Simulation summary

## MgGa2SiAs4 in I-42m
DD-RSH-CAM with spin-orbit coupling results
theoretical electronic band gap: 1.69 eV

## LaMgPd2 in #225
r2SCAN meta-GGA results
mean atomic volume: 21.2 Å3/atom

## Na3V5O12 in #230
r2SCAN+U results
bulk modulus K: 92 GPa

## Ti3TaO8 in #115
r2SCAN meta-GGA results
photon-energy span of the optically clear window above the lowest-lying plasmon mode: 0.00 eV
spectral bandwidth of optical hyperbolicity: 0.51 eV
CIELAB chroma: 8
L* value: 39
color coordinate a*: 0.00
CIELAB b*: -8

## WMoSe2S2 in #51
HSE06+D3 results
mean atomic volume: 17.8 Å3/atom

## ZnAl2SiN4 in #26
Boltzmann equation in r2SCAN results
wave-like tunneling fraction of the lattice thermal conductivity at 300 K from the Boltzmann transport equation with r2SCAN: 0.75 %
κL anisotropy (max/min) at 300 K from the r²SCAN phonon BTE: 1.13
lowest directional κL at 300 K (r2SCAN, phonon BTE): 51.62 W m⁻¹ K⁻¹
r2SCAN BTE mode-averaged phonon linewidth normalized by frequency at 300 K: 0.44 %
average κL at 300 K (BTE, r2SCAN): 54.94 W m⁻¹ K⁻¹
mean phonon thermal conductivity κph at 300 K and 20 nm grain size calculated with the r2SCAN functional: 6.5 W m⁻¹ K⁻¹

## Ta3Nb3V2Ir8Ge8 in P-4, (110) surface
r2SCAN meta-GGA results
remark: may be polar
surface energy: 2.49 J m⁻²

## (31-1) Mg2RhSi2 surface in #12
r2SCAN meta-GGA results
surface energy: 1.21 J m⁻²

## Cu3AgBe2 in #44
r2SCAN meta-GGA results
bulk modulus K: 141 GPa

## RbBi(CO3)2 in P21
rev-vdW-DF2 results
magnetic moment per atom: 0.00 Bohr magnetons per atom

## YTc2 in #92
r2SCAN meta-GGA results
mean atomic volume: 18.5 Å3/atom
lab value: YTc2 (P63/mmc): volume = 18.43 Å³/atom (diffraction)

## BeW6O12 in #146, temperature: 300
Boltzmann equation in r2SCAN results
average lattice thermal conductivity at 300 K (r2SCAN): 17.7 W m⁻¹ K⁻¹
lowest directional κL at 300 K (r2SCAN, phonon BTE): 16.86 W m⁻¹ K⁻¹
κL anisotropy (max/min) at 300 K from the r²SCAN phonon BTE: 1.15
r2SCAN BTE mode-averaged phonon linewidth normalized by frequency at 300 K: 0.93 %
wave-like tunneling fraction of the lattice thermal conductivity at 300 K from the Boltzmann transport equation with r2SCAN: 0.96 %